First-principles data

[HISS] K2Sn2S5 (space group C2/c), on the r2SCAN+rVV10 structure: theoretical band gap = 2.81 eV [measured: band gap 2.36 eV (monoclinic)]
[HSE06+D3] Tl2TeBr6 (space group P4/mnc) (remark: D3 may have made this false): theoretical band gap = 2.60 eV [measured: optical gap 2.06 eV (optical)]
[revPBE] corundum-type Ta2Mg4O9: theoretical band gap = 4.30 eV
[HSEsol] rhombohedral BiI3 (space group R-3): theoretical band gap = 3.11 eV [measured: band gap 1.69 eV (optical absorption)]